First-principles data

When monoclinic C2 Hf1 N3 Ti4 (#12) is calculated with DFT-PBEsol (remark: without LO-TO splitting), the top zone-centre optical mode is 682 cm⁻¹.
When a (110) film of CrRh4 (about 13 Å thick ({210} on the underlying cubic axes), with Cu for the outermost Rh) is calculated with DFT (r2SCAN), the mean density of states in a window of roughly ±0.2 eV centred on EF is 1.006 states/eV per atom, the near-EF spin polarization is 25.40 % and the highest spin moment of any atom is 3.081 μB.
When the (110) surface plane of half-Heusler ScNiBi (6.5 Å film) is calculated with DFT (LDA) (remark: doubtful: it includes the strain energy of another functional's geometry), the surface formation energy is 1.5 J/m2.
When a neutral S-on-Se antisite (site 2 of 3) in Mg2Pb5S4Se3 (R3m) (42-atom cell) is calculated with hybrid DFT (HSE06), the average displacement of first-nearest-neighbor atoms away from the defect site is -0.081 Å and the largest displacement magnitude among host-lattice atoms is 0.135 Å.
We ran r2SCAN+rVV10 on the (100) surface plane of tetragonal Al1 B1 Cu2 S4 (#82) (7.6 Å film) and found that its theoretical minimum direct band gap is 1.639 eV.
When the (010) surface of Ni5Si (Cmmm) (10.2 Å film) is calculated with hybrid DFT (HSE06) (remark: doubtful), the net magnetization is 0.4 μB per atom.
When the (112̄0) surface plane of trigonal Cs1 H1 Na1 P1 (#156) (5.1 Å film) is calculated with r2SCAN+D3(BJ), the surface formation energy is 0.4 J/m2.
We ran optB86b-vdW on the (0001) surface plane of trigonal Rh-Pt compound Rh₂Pt (#164) (13.2 Å film) and found that its vacuum work function is 5.4 eV.
We ran HSE12 on TiTaCo3Cu (R3m) and found that its mean density of states in a window of roughly ±0.4 eV centred on EF is 0.492 states/eV per atom.
We ran HISS+SOC on the (100) surface plane of tetragonal La-Sc-Al compound LaSc₂Al₂ (#127) (17.0 Å film) and found that its vacuum work function is 4.0 eV.
When cubic Nb-Cu compound Nb₃Cu (#223) is calculated with DFT (r2SCAN), the length of lattice vector a is 5.101 Å, the theoretical density is 8.563 g/cm3, the average nearest-neighbor distance ⟨dNN⟩ is 2.626 Å and the average bond length from Cu to its 12 closest atoms is 2.852 Å.
We ran DFT-PBEsol on orthorhombic Mn-Pt-Cu compound Mn₂PtCu (#22) (remark: not the ground state) and found that its cell volume per atom is 13 Å³/atom.
We ran hybrid DFT (HSE06) on monoclinic scandium aluminum nitride Sc₂AlN₃ (#12) and found that its length of lattice vector a is 15.94 Å, its cell parameter along the b axis is 3.077 Å, its lattice constant c is 5.334 Å, its theoretical density is 4.268 g/cm3, its average nearest-neighbor distance ⟨dNN⟩ is 2.142 Å and its conventional unit cell angle β is 109.0 degrees.
We ran r2SCAN+rVV10 on Pb substituting for Sn (site 2 of 2) in Ba4Sn3O10 (I4/mmm) (1 in 6) (remark: doubtful: it includes the strain energy of another functional's geometry) and found that its ΔE_sub is 3.0 eV.
We ran DFT (r2SCAN) on a Mn-for-Pt substitution in pyrite platinum dinitride (1 in 16) and found that its ΔE_sub is -1.3 eV.
We ran DFT-PBEsol on Se substituting for Cl in a sheet of ZrBrCl (8.33% Se) and found that its thickness excluding van der Waals radii is 3.786 Å, its mean dopant-site bond length (CN = 3) is 2.632 Å and its ΔA_atom/A_atom is 1.410 %.
We ran r2SCAN+rVV10 on the (10-10) surface of Ni5Al (P-62m) (7.4 Å film) and found that its mean density of states in a window of roughly ±0.2 eV centred on EF is 0.966 states/eV per atom, its near-EF spin polarization is -51.70 % and its highest spin moment of any atom is 0.705 μB.
We ran DFT (r2SCAN) on orthorhombic Rh-Pt compound Rh₃Pt₁₃ (#38) and found that its mean density of states in a window of roughly ±0.4 eV centred on EF is 1.542 states/eV per atom.
We ran hybrid DFT (HSE06) on the neutral Ir vacancy (next to 12 Ir) in tetragonal Ir-Rh compound Ir₂Rh (#123) (54-atom cell, Ir-rich) (remark: doubtful: it includes the strain energy of another functional's geometry) and found that its E_form is 2.4 eV.
When Na substituting for Sr in BaSr2Pd (Cmcm) (1 in 12) is calculated with PET-OMat-S (machine-learned potential), the ΔE_sub is 0.3 eV.
When monoclinic ordered Pb₄Se₂.₅S₀.₅ (#12) is calculated with hybrid DFT (HSE06), the theoretical electronic band gap is 0.0 eV.
We ran r2SCAN+SOC on the (110) surface plane of tetragonal Sc-Pd-Zn compound Sc₃Pd₂Zn (#123) (4.7 Å film) (remark: doubtful) and found that its mean density of states in a window of roughly ±0.2 eV centred on EF is 0.812 states/eV per atom.
We ran DFT-PBEsol on the neutral Cd vacancy (site 2 of 3) in monoclinic Cd3 Ga2 Ge1 O8 (#8) (28-atom cell, from the pure elements) and found that its E_form is 4.0 eV.
When TiAs2-type hafnium diantimonide is calculated with DFT-PBEsol, the cell volume per atom is 24 Å³/atom. Measurements on it find a volume of 24.00 Å³/atom (diffraction).
When cubic manganese rhodium aluminum silicide Mn₄Rh₈AlSi₃ (#221) is calculated with DFT-PBEsol, the net magnetization is 1.1 μB per atom.
We ran r2SCAN+D3(BJ)-ATM+SOC on trigonal strontium magnesium platinum silicide SrMgPt₂Si₂ (#164) (remark: doubtful: it includes the strain energy of another functional's geometry) and found that its ΔHf is -0.9 eV per atom.
We ran DFT-PBEsol on the neutral Al self-interstitial in cubic V-Ir-Al compound V₃Ir₄Al₈ (#221) (30-atom cell, from the pure elements) and found that its E_form is 0.6 eV.
We ran hybrid DFT (HSE06) on a F-for-O substitution (site 1 of 4) in triclinic potassium plumbite (K₂PbO₂) (#2) (1 in 16) and found that its theoretical largest energy gap near the Fermi level is 1.401 eV, its theoretical ε(lowest unoccupied) − ε(highest occupied) is 1.179 eV and its total spin moment ms of the cell is 1 μB.
We ran DFT (r2SCAN) on a neutral Te interstitial in InGa3Te3S (P3m1) (32-atom cell, from the pure elements) (remark: doubtful: it includes the strain energy of another functional's geometry) and found that its E_form is 2.2 eV.
When the (010) surface plane of monoclinic Sr-Au-In compound Sr₂AuIn₃ (#8) (7.3 Å film) is calculated with r2SCAN+SOC, the vacuum work function is 3.6 eV.
We ran PBEsol+DMFT on orthorhombic titanium tantalum germanide Ti₂TaGe₆ (#21) and found that its maximum long-time d-shell magnetic moment in the paramagnetic phase is 0.062 μB, its maximum equal-time d-shell moment is 1.632 μB and its quasiparticle mass renormalization is 1.084.
We ran DFT-PBEsol on tetragonal strontium iron selenide SrFe₂Se₄ (#87) and found that its net magnetization is 0.1 μB per atom.